Calculated properties

InCu2Au3 [No. 65]
functional: DFT-PBEsol
density of states within about 0.4 eV of the Fermi level: 0.293 states/eV per atom

FeMoV6 [No. 200], neutral Mo vacancy (Vac_Mo), relative to the pure elements, supercell of 32 atoms
functional: DFT-HSE06
remark: doubtful: it includes the strain energy of another functional's geometry
defect formation energy: 2.4 eV

TiTa3Mg4N8 [No. 166]
functional: DFT-r2SCAN
lattice constant a: 6.081 Å
lattice constant c: 15.36 Å

Y3CaLi2S6 [No. 12]
functional: DFT-r2SCAN
calculated band gap: 0.0 eV

Si [P43212]
functional: DFT-HSE06
lattice constant a: 5.638 Å
lattice constant c: 6.798 Å
density: 2.590 g/cm³
mean distance to the nearest neighbour: 2.359 Å
mean distance from Si to its 4 nearest neighbours: 2.367 Å
experiment: Si (P43212): a = 5.69, c = 6.77 Å (nanostructure, selected-area electron diffraction); Si (diamond type, Fd-3m): density = 2.33 g/cm³

Ir2Cr, thin (001)-oriented layer, film thickness ca. 8 Å, {0001} surface in the underlying hexagonal setting, Co substitution at the outermost Ir positions
functional: PBEsol+DMFT
largest lasting moment of a d shell in the paramagnet: 3.656 μB
largest instantaneous moment of a d shell: 3.892 μB

HfGe2(0001) slab [No. 180], 21.0 Å slab
functional: DFT-PBEsol
calculated band gap: 0.0 eV
experiment: bulk HfGe2 (Cmcm): band gap = 0 eV (a metal, no gap)

Ti5MnRh4 [P4/mmm]
functional: DFT-r2SCAN
volume: 14 Å³/atom

Ni2Pd2ScY11 [No. 6], distant pair
functional: AM05
calculated gap between filled and empty levels: 0.000 eV

AgYTe2O8 [No. 82], Nb substituting for Te (Nb_Te) (site 1 of 2), sublattice concentration 1/8
functional: DD-r2SCANH
net spin moment of the cell: 1 μB

Pd2Ni3GeSi3 [Amm2]
functional: WC
volume: 13 Å³/atom

CoRuSc2 [No. 225], Mn substituting for Co (Mn_Co), sublattice concentration 1/8
functional: DFT-PBEsol
density of states within about 0.4 eV of the Fermi level: 0.651 states/eV per atom
spin polarisation near the Fermi level: -7.90 %
net spin moment of the cell: 3.453 μB
largest spin moment on one atom: 3.265 μB